r²SCAN+rVV10 predicts that a neutral sulfur-site vacancy (site 3 of 5) in CdHg3ZnS5 [Cm, no. 8] (30-atom simulation cell, with respect to the elemental phases) has an E_form of 1.4 eV. r²SCAN+D4 gives Cd3HgS2Se2 [R3m, no. 160] a me* of 0.08 m0. LDA gives an antimony-on-sulfur substitution (site 4 of 5) in Sn4S5Te3 [P3m1, no. 156] (substituted fraction x = 1/15) an electronic density of states near the Fermi level (within about 0.4 eV) of 0.384 states/eV per atom. PBEsol gives a ScZr2Rh4Zn(11-20) slab [R-3m, no. 166] (6.7 Å slab) an electronic density of states near the Fermi level (within about 0.2 eV) of 0.685 states/eV per atom. PBEsol gives CoPt4Zn [P4/mmm, no. 123] a lowest zone-center optical phonon frequency (negative if imaginary) of 60.46 cm^-1. LDA predicts that tetragonal YNbO4 [I41/a, no. 88] has a computed largest gap near EF of 3.923 eV and a computed energy gap between occupied and unoccupied states of 3.923 eV. In the lab, YNbO4 (C2/c) shows a band gap of 4.4 eV (transmittance). PBEsol gives HfTiNi2Si2 [R3m, no. 160] a computed largest gap near EF of 0.742 eV and a computed energy gap between occupied and unoccupied states of 0.742 eV. MS-B86bl gives Mn2AuS4 [Fd-3m] an electronic density of states near the Fermi level (within about 0.4 eV) of 0.431 states/eV per atom, a spin polarisation near the Fermi level of -77.38 % and a highest spin moment of any atom of 2.441 Bohr magnetons.